MS-PBEl run on trigonal Ge₂Si₃C₃ (space group P3m1, #156) finished: V/N = 13 A^3/atom
hybrid DFT (HSE06) run on trigonal YAgSeS (space group P3m1, #156) finished: V/N = 25 A^3/atom
HSE12s run on orthorhombic LiCuS (space group Cmcm, #63) finished: V/N = 15 A^3/atom
DFT (PBEsol) run on monoclinic scandium(III) telluride (space group C2/c, #15) finished: V/N = 29 A^3/atom [lab value: Sc2Te3 (Fddd): volume = 29.41 Å³/atom (298 K, diffraction)]
DFT (PBEsol) run on PdNiGe (space group P4/nmm) finished: V/N = 13 A^3/atom
BEEF-vdW run on rhombohedral Sr₂AsCl (space group R3̄m, #166) finished: V/N = 33 A^3/atom
HSE06+D3(BJ) run on monoclinic ordered CaOBr₀.₂₅Cl₀.₇₅ (space group Cm, #8) finished: V/N = 19 A^3/atom
DFT (r2SCAN) run on orthorhombic Bi₃PS₂ (space group Immm, #71) finished: V/N = 25 A^3/atom
hybrid DFT (HSE06) run on triclinic NaICl (space group P1, #1) finished: V/N = 34 A^3/atom
WC run on orthorhombic MgAs₂ (space group Pna2₁, #33) finished: V/N = 27 A^3/atom
optPBE-vdW run on trigonal ordered Ga₀.₇₅Al₀.₂₅P₀.₅Sb₀.₅ (space group P3m1, #156), [112̄0] axis strained uniaxially by -2% finished: V/N = 25 A^3/atom
DFT (PBEsol) run on tetragonal Al₂CTe (space group P4̄m2, #115) finished: V/N = 19 A^3/atom
r2SCAN+D3(BJ)-ATM run on monoclinic SrLa₂TiO₆ (space group C2/m, #12) finished: V/N = 14 A^3/atom
DFT (LDA) run on tetragonal ordered Rb₀.₅K₀.₅LiSe (space group P4mm, #99), (110) biaxial strain, ε = -3% finished: V/N = 22 A^3/atom
PET-OMAD-S (machine-learned potential) run on tetragonal BeCd₂S₂Se (space group I4̄m2, #119) finished: V/N = 22 A^3/atom
OFR2 run on cubic Ca₂AgIn (space group Fm3̄m, #225) finished: V/N = 26 A^3/atom
OFR2 run on rhombohedral ordered Mo₁.₅W₁.₅Pt (space group R32, #155) finished: V/N = 15 A^3/atom
DFT (PBEsol) run on trigonal ordered CuS₀.₂₅Se₀.₂₅Te₀.₅ (space group P3m1, #156), (101̄0) biaxial strain, ε = +2% finished: V/N = 21 A^3/atom
hybrid DFT (HSE06) run on Cs2KMoBrF5 (space group I4mm), +3% biaxial strain in the (001) plane finished: V/N = 25 A^3/atom
hybrid DFT (HSE06) run on orthorhombic Sc₂HfN (space group Immm, #71), (001) biaxial strain, ε = -2.4% finished: V/N = 18 A^3/atom
DFT (r2SCAN) run on cubic indium niobate (space group F4̄3m, #216) finished: V/N = 29 A^3/atom [lab value: InNbO4 (P2/c): volume = 11.96 Å³/atom (diffraction)]
hybrid DFT (HSE06) run on D019 MoIr₃, (0001) biaxial strain, ε = +1.5% finished: V/N = 14 A^3/atom [lab value: unstrained MoIr3 (P63/mmc): volume = 14.29 Å³/atom (diffraction)]
vdW-DF2 run on tetragonal LaMg₂Ag₄ (space group I4/mmm, #139) finished: V/N = 23 A^3/atom
GFN1-xTB (tight binding) run on InAl4PAs4 (space group R3m) finished: V/N = 23 A^3/atom